Computed values

Crystal & Space group & System & Method & Remark & Result & experiment \\
\hline
MnCoNi6 & Pmm2 & +1.5% uniaxial strain along [001] & DFT-PBEsol & - & distance from Co to its farthest first-shell neighbor 2.490 angstrom; mean lateral strain ε$_{lat}$ -0.423 % & - \\
AuInS2 & P42/m & - & DFT (LDA) & doubtful: it relaxed to a cell whose proportions differ from the given one's by over 8% & bulk modulus 20 GPa & - \\
Hg$_{2}$Mg$_{2}$S$_{3}$Te & Cm & - & DFT-r2SCAN & - & median optical transition energy 4.950 eV & - \\
Ta$_{2}$W$_{4}$C$_{3}$N$_{3}$ & P3m1 & - & DFT-r2SCAN & - & average DOS within approximately ±0.4 eV of the Fermi level 0.222 states/eV per atom; VRH shear modulus G 244.2 GPa; VRH Young's modulus 602.4 GPa; elastic stiffness coefficient c$_{11}$ 691.7 GPa; elastic stiffness coefficient c$_{12}$ 220.5 GPa; elastic stiffness coefficient c$_{13}$ 177.8 GPa & - \\
Ba$_{4}$BiO$_{6}$ & R$\bar{3}$c & (10$\bar{1}$0) biaxial strain, ε = -1.2% & MACE-MPA-0 (machine-learned potential) & - & volume per atom 19.6 A^3/atom & - \\
calcium pyroniobate (Ca$_{2}$Nb$_{2}$O$_{7}$) & C2/m & (001) biaxial strain, ε = -1% & DFT-PBEsol & - & volume per atom 15.7 A^3/atom & unstrained Ca2Nb2O7 (Pna21): volume = 12.72 Å³/atom (diffraction) \\
IrCu$_{4}$Al$_{5}$ & C2/m & - & DFT-PBEsol & - & bulk modulus 139 GPa & - \\
NaAg$_{3}$HfS$_{4}$ & Imm2 & - & DFT (LDA) & doubtful: it includes the strain energy of another functional's geometry & energy relative to the P$\bar{4}$3m ordering 67.40 meV atom⁻¹ & - \\
SnSi$_{7}$ & P$\bar{4}$m2 & - & DFT (LDA) & - & calculated energy band gap 0.20 eV & - \\
lithium nitridoferrate(II) (Li$_{4}$FeN$_{2}$) & Immm & - & DFT-r2SCAN & doubtful: this method may have relaxed the cell to another structure than the given one & volume per atom 12.4 A^3/atom & - \\
Ga$_{3}$AlSe$_{2}$S$_{2}$ & P3m1 & +2.4% axial strain in the [1$\bar{1}$00] direction & HSE06+D3 & - & lattice parameter a 3.727 angstrom; lattice parameter c 16.14 angstrom; density ρ 3.976 g/cm³; mean distance to the closest neighbouring atom 2.392 angstrom; smallest first-neighbour distance of aluminum 2.335 angstrom; distance from Al to its farthest first-shell neighbor 2.497 angstrom & - \\
Na$_{2}$BeGeSb$_{2}$ & P3m1 & - & DFT-r2SCAN & - & E$_{f}$ -0.25 eV atom⁻¹ & - \\
Pd$_{6}$NiSn & P4/mmm & - & DFT-PBEsol & - & E$_{f}$ -0.23 eV atom⁻¹ & - \\
Mg$_{2}$AsBiO$_{6}$ & R3 & - & HSEsol & - & calculated energy band gap 3.82 eV & - \\
Ti2Co3Ge & P63/mmc & - & DFT-PBEsol & - & volume per atom 12.3 A^3/atom & - \\
CdI2-type silicon disulfide & - & shear strain of +4.5% between the [0001] and [1$\bar{1}$00] directions & PBEsol+D3(BJ) & - & energy difference ΔE with respect to the unstrained lattice 1.991 meV atom⁻¹; shear component of the stress tensor 0.781 GPa & - \\